DFT results

Q: What does MS2 give for hexagonal InN ([1-100]–[11-20] shear strain: +5.4%)?
A: The energy relative to the unstrained structure is 7.777 meV/atom and the shear stress is 2.793 GPa.

Task: estimate the HSE06 result for Co2Ir2Ni (space group Cm).
Answer: total magnetic moment per atom 1.3 μ_B/atom

Task: estimate the SCAN+rVV10 result for MgYAu2 (space group Fm-3m).
Answer: ΔH_f -1.0 eV/atom

Q: What does optPBE-vdW give for Ti3Se (space group Cmcm)?
A: The ΔH_f is -0.6 eV/atom.

Task: estimate the WC result for AlCaCuSr (space group #8).
Answer: density of states within about 0.4 eV of the Fermi energy 0.800 states/eV per atom

Q: What does optB88-vdW give for Al2Co3Ta (space group #123)?
A: The calculated band gap E_g is 0.0 eV.

Task: estimate the r2SCAN result for MgTa2O5 (space group Cmcm).
Answer: calculated band gap E_g 0.0 eV

Task: estimate the r2SCAN result for Al3AsInSb3 (space group #38) (remark: without LO-TO splitting).
Answer: highest optical phonon frequency at Γ 343 1/cm

Q: What does PBEsol give for ZrRu2TaN4 (space group P2/m)?
A: The average volume per atom is 10 Å^3/atom.

Task: estimate the r2SCAN result for In3N5Sc2 (space group #44).
Answer: D_calc 5.544 g/cm^3, ⟨d_NN⟩ 2.123 angstrom, cell length a 3.508 angstrom, lattice parameter b 17.41 angstrom, c-axis length 4.949 angstrom and average In-site bond length (4 nearest neighbors) 2.166 angstrom

Task: estimate the PBEsol result for PdSrZn3 (space group #107).
Answer: bulk elastic modulus 65 GPa

Task: estimate the LDA result for CuMo2Ru (space group #225).
Answer: density of states within about 0.2 eV of the Fermi energy 1.285 states/eV per atom and average band velocity magnitude at E_F 3.220 10⁵ m/s

Task: estimate the PET-OMAD-S (machine-learned potential) result for AsB2Sb (space group #115).
Answer: average volume per atom 16 Å^3/atom

Task: estimate the r2SCAN result for AlLaLiZn2 (space group #44).
Answer: D_calc 4.975 g/cm^3, ⟨d_NN⟩ 2.695 angstrom, cell length a 4.383 angstrom, lattice parameter b 4.422 angstrom, c-axis length 10.46 angstrom and average Li-site bond length (5 nearest neighbors) 2.602 angstrom

Q: What does HSE06+BSE give for BrCl (space group #63) (under biaxial strain of +1% in the (100) plane)?
A: The lowest direct exciton binding energy is 1.638 eV and the spectral position of the lowest-energy bright exciton is 2.609 eV.

Task: estimate the PBEsol result for I6IrLiRb2 (space group #164).
Answer: average ε_∞ 4.246 and directionally averaged long-wavelength refractive index 2.061

Task: estimate the r2SCAN result for Al5AsN2Sb2 (space group #160).
Answer: D_calc 4.287 g/cm^3, ⟨d_NN⟩ 2.218 angstrom, cell length a 3.213 angstrom, c-axis length 62.55 angstrom and average N-site bond length (4 nearest neighbors) 1.929 angstrom

Q: What does PBEsol give for PdSi2Zr2 (space group #71)?
A: The average volume per atom is 17 Å^3/atom.

Q: What does LDA give for AlAsC2Hf4 (space group #187)?
A: The average volume per atom is 16 Å^3/atom.

Task: estimate the PET-OMat-S+D3(BJ) (machine-learned potential) result for GaInS3 (space group #36) (under biaxial strain of +1.5% in the (010) plane, other dimensions fixed).
Answer: lowest q = 0 optical phonon frequency ν_opt (minus sign if imaginary) 38.51 1/cm

Q: What does PET-OMat-S+D3(BJ) (machine-learned potential) give for delafossite CuGaO2 (space group #166) (under biaxial strain of +1% in the (10-10) plane) (remark: without LO-TO splitting)?
A: The highest optical phonon frequency at Γ is 675 1/cm.
Measurements on unstrained CuGaO2 (rhombohedral delafossite, R-3m) find a highest zone-centre phonon of 729 cm⁻¹ (Raman spectroscopy).

Q: What does r2SCAN+D3(BJ) give for GeO12Se4Si (space group #2)?
A: The average volume per atom is 13 Å^3/atom.

Task: estimate the rVV10 result for Hf2S2Se4Ti (space group #5).
Answer: ΔH_f -1.3 eV/atom

Q: What does PET-OMat-S+D3(BJ) (machine-learned potential) give for InGaPAs (space group Pmm2) (-2.4% uniaxial strain along [001])?
A: The average volume per atom is 24 Å^3/atom.

Q: What does HSE06 give for KSTeY (space group #160)?
A: The ΔH_f is -1.8 eV/atom.

Q: What does PBEsol give for AlMg2NbO6 (space group #225) (remark: doubtful)?
A: The harmonic mean of the directional hole effective masses is 1.408 m₀.

Task: estimate the r2SCAN+rVV10 result for As2BTi6 (space group #189).
Answer: average volume per atom 15 Å^3/atom

Q: What does PBEsol give for AgAuBa2Se2Te4Y2 (space group #38) (remark: without LO-TO splitting)?
A: The highest optical phonon frequency at Γ is 170 1/cm.

Q: What does r2SCAN give for Ca2V2O7 (space group P-1) (-1.5% uniaxial strain along [010])?
A: The calculated band gap E_g is 3.2 eV.
In experiments on unstrained Ca2V2O7 (P-1), the band gap is 2.67 eV (powder, UV-visible absorption edge).

Q: What does PBEsol give for In2Ga3As3Sb2 (space group R3m)?
A: The lowest q = 0 optical phonon frequency ν_opt (minus sign if imaginary) is 27.90 1/cm.

Q: What does HLE16 give for Ba2Bi2O2Se3 (space group #12)?
A: The average ε_∞ is 7.052 and the directionally averaged long-wavelength refractive index is 2.656.

Task: estimate the LAK result for Cu3RhSc2Si4 (space group #21) (remark: doubtful: it includes the strain energy of another functional's geometry).
Answer: ΔH_f -0.6 eV/atom